SnCaAg2O4 [P2/m, no. 10]
functional: r²SCAN
mean atomic volume: 13.8 Å3/atom

B1 uranium antimonide
functional: r²SCAN
mean atomic volume: 32.1 Å3/atom
experiment: volume 29.45 Å³/atom (diffraction)

SrPbHf2O6 [Imm2], +1.5% biaxial strain in the (100) plane
functional: r²SCAN
mean atomic volume: 14.0 Å3/atom

Nb2Mg4S9 [P63/m, no. 176]
functional: HSE
mean atomic volume: 20.5 Å3/atom